Simulation summary

Q: What does SevenNet-0 (machine-learned potential) give for CdMnSe₂ [I4₁/amd, tetragonal]?
A: The lowest q = 0 optical phonon frequency ν_opt (minus sign if imaginary) is 44.52 cm⁻¹.

Q: What does GGA-PBEsol give for YSc₅GaN₇ [Cm, monoclinic] (under biaxial strain of +0.8% in the (001) plane)?
A: The E_strained − E_unstrained is 1.775 meV atom⁻¹ and the average in-plane stress (σxx + σyy)/2 (tensile > 0) is 3.243 GPa.

Task: estimate the PET-OMat-S (machine-learned potential) result for Li16Nb2N8O [R-3] (+0.75% biaxial strain in the (11-20) plane).
Answer: volume per atom 9.8 Å³ per atom

Q: What does GGA-PBE give for CrNbO₄ [Cmmm, orthorhombic]?
A: The formation energy from the elements is -2.37 eV atom⁻¹.

Q: What does GGA-PBE give for rock-salt ScSe?
A: The second-order elastic constant C44 is 21.43 GPa.

Q: What does LDA give for Ti₃MoN₂ [Imm2, orthorhombic] (under uniaxial strain of -1.5% in the [010] direction)?
A: The calculated Eg is 0.00 eV.

Q: What does GGA-PBE give for quadruple perovskite CaCu₃Ti₄O₁₂?
A: The volume per atom is 10.4 Å³ per atom.
As measured, it has a volume of 10.09 Å³/atom (diffraction).

Q: What does GGA-PBE give for Li₂Ag₃In₃ [Cm, monoclinic] (under biaxial strain of -1.5% in the (001) plane)?
A: The volume per atom is 18.9 Å³ per atom.

Task: estimate the r²SCAN result for GeC [P3m1, trigonal] (under biaxial strain of -3% in the (0001) plane).
Answer: unit-cell parameter a 3.129 angstrom, unit-cell edge length c 13.30 angstrom, ρ 6.229 g/cm³, mean NN distance 1.933 angstrom, minimum first-shell distance around Ge 1.933 angstrom and maximum distance from Ge to its first-shell neighbors 1.976 angstrom

Q: What does GGA-PBE give for Co3InN [Pm-3m]?
A: The D(E) averaged from about 0.2 eV below to about 0.2 eV above EF is 0.581 states/eV per atom, the spin polarisation near the Fermi level is -39.67 % and the maximum site-projected spin moment is 0.965 Bohr magnetons.

Q: What does SevenNet-0 (machine-learned potential) give for CoAuSi2 [Pmn21] (remark: doubtful: it relaxed to a cell whose proportions differ from the given one's by over 8%)?
A: The lowest q = 0 optical phonon frequency ν_opt (minus sign if imaginary) is 54.52 cm⁻¹.

Task: estimate the GGA-PBEsol result for CdCu₂O₃ [P3m1, trigonal] (under biaxial strain of +1.6% in the (0001) plane).
Answer: strain perpendicular to the (0001) plane -1.586 %

Q: What does GLLB-SC give for MgZrO3 [Cm] (-2.4% biaxial strain in the (001) plane)?
A: The calculated smallest valence-to-conduction band gap at the same k-point is 5.665 eV.

Task: estimate the GGA-PBE result for CoSiSb [Pbca, orthorhombic].
Answer: formation energy from the elements -0.13 eV atom⁻¹

Q: What does GGA-PBE give for Pb2HfO4 [I4/mmm] (at 4 GPa)?
A: The unit-cell parameter a is 4.096 angstrom, the unit-cell edge length c is 12.82 angstrom, the ρ is 10.14 g/cm³, the mean NN distance is 2.154 angstrom and the mean Pb-site bond distance (CN = 9) is 2.806 angstrom.

Task: estimate the LAK result for Sr₂ZnMoO₆ [Fm-3m, cubic].
Answer: effective mass of electrons 1.70 m₀

Q: What does rev-vdW-DF2 give for PbO [Pmn21] (+1.6% biaxial strain in the (010) plane, other dimensions held)?
A: The mean NN distance is 2.248 angstrom, the minimum first-shell distance around Pb is 2.248 angstrom and the maximum distance from Pb to its first-shell neighbors is 2.389 angstrom.

Q: What does r²SCAN give for tetragonal BaTiO₃ [P4mm, tetragonal] (under uniaxial strain of +2% in the [100] direction)?
A: The lowest q = 0 optical phonon frequency ν_opt (minus sign if imaginary) is -230.8 cm⁻¹.

Task: estimate the GW (G₀W₀@PBE) result for InGaN₂ [P3m1, trigonal] (under uniaxial strain of -0.5% in the [11-20] direction).
Answer: calculated smallest valence-to-conduction band gap at the same k-point 0.860 eV
As measured, In0.5Ga0.5N (alloy, wurtzite, P63mc) has a band gap of 1.75 eV (film, 295 K, optical absorption).

Task: estimate the LDA result for IrCo [P6₃/mmc, hexagonal] (under biaxial strain of +2.4% in the (0001) plane) (remark: not the ground state).
Answer: magnetic moment 0.78 μB per atom

Task: estimate the TPSS result for Bi [Pmma] (remark: doubtful: it relaxed to a cell whose proportions differ from the given one's by over 8%).
Answer: volume per atom 33.4 Å³ per atom
Experiment gives Bi (R-3m) a volume of 35.38 Å³/atom (diffraction).

Task: estimate the r²SCAN result for Cs2Na2VO4 [C2/m].
Answer: magnetic moment 0.11 μB per atom

Q: What does GGA-PBE give for CsSnI2Br [P4/mmm] (+2.4% biaxial strain in the (001) plane)?
A: The calculated smallest valence-to-conduction band gap at the same k-point is 0.587 eV.
In the lab, CsSnI2Br (alloy, Pm-3m) shows a band gap of 1.37 eV (film, optical absorption onset).

Task: estimate the AM05 result for a two-dimensional structure of TiSnS₄.
Answer: formation energy from the elements -0.75 eV atom⁻¹

Task: estimate the GGA-PBE result for Mo3Ga [Pm-3n] (on the lattice of Mn3Ga).
Answer: calculated Eg 0.00 eV
Measurements on unstrained Mo3Ga (phase not stated) find a band gap of 0 eV (a metal, no gap).

Task: estimate the GGA-PBE result for MgZn₂S₂Se [P3m1, trigonal] (under an applied pressure of 1 GPa).
Answer: calculated smallest valence-to-conduction band gap at the same k-point 1.759 eV

Q: What does SevenNet-0+D3(BJ) (machine-learned potential) give for Tl₂Ga₂Se₃Te [P3m1, trigonal]?
A: The lowest q = 0 optical phonon frequency ν_opt (minus sign if imaginary) is 11.97 cm⁻¹.

Task: estimate the GGA-PBE result for Pt3Cd3Ge2 [Pmm2].
Answer: D(E) averaged from about 0.2 eV below to about 0.2 eV above EF 0.345 states/eV per atom

Task: estimate the SCAN result for Bi2MnFeO6 [R3].
Answer: D(E) averaged from about 0.2 eV below to about 0.2 eV above EF 0.577 states/eV per atom, spin polarisation near the Fermi level -55.38 % and maximum site-projected spin moment 3.790 Bohr magnetons

Q: What does GGA-PBEsol give for Heusler Co₂MnSb?
A: The avg. Fermi velocity vF is 4.309 10⁵ m/s and the maximum site-projected spin moment is 3.352 Bohr magnetons.

Q: What does vdW-DF give for ScNbSe₄ [P-6m2, hexagonal] (remark: without LO-TO splitting)?
A: The highest optical phonon frequency at Γ is 249 cm⁻¹.

Task: estimate the GGA-PBEsol result for FeBiI [Pmn2₁, orthorhombic] (under uniaxial strain of -0.75% in the [001] direction).
Answer: maximum distance from Bi to its first-shell neighbors 2.662 angstrom